zinc metasilicate (C2/m); PBE+rVV10L; calculated band gap Eg: 2.70 eV
titanium trisulphide (P2₁/m); rVV10; atomic volume: 19.1 A^3/atom [lab value: volume = 18.12 Å³/atom (293 K, diffraction)]
hexagonal gallium monophosphide(11-20), film thickness 7.7 Å; HSE06@PBE; valence band maximum below the vacuum level: 5.97 eV [lab value: GaP (F-43m): ionisation energy = 5.86 eV]
NiPtSi₂(010) (Pmc2₁), film thickness 5.7 Å; DFT (LDA); mean nearest-neighbour distance: 2.277 angstrom; slab thickness d between the centres of the outermost atoms: 4.439 angstrom; smallest interatomic separation: 2.251 angstrom
NbTaY₂O₈ (C2), neutral niobium interstitial, 24-atom supercell; PBE0@PBE; calculated max. energy gap near EF: 3.057 eV; calculated energy gap between occupied and unoccupied states: 1.878 eV; total spin moment per cell: 1 μ_B; largest local spin magnetic moment μ_spin: 0.299 μ_B
Sn₄SSe₂Te (Pm), two-dimensional crystal, N = 2 layers; GLLB-SC; calculated band gap Eg: 0.81 eV
yttrium orthotantalate (P2₁), nitrogen incorporated on the oxygen sublattice (next to 3 O, 2 Ta and 2 Y), 1 out of 16; DFT-PBEsol; ΔE_sub: 5.07 eV
Pt3NiS4 (Pmmm); SevenNet-0 (machine-learned potential); B0: 116 GPa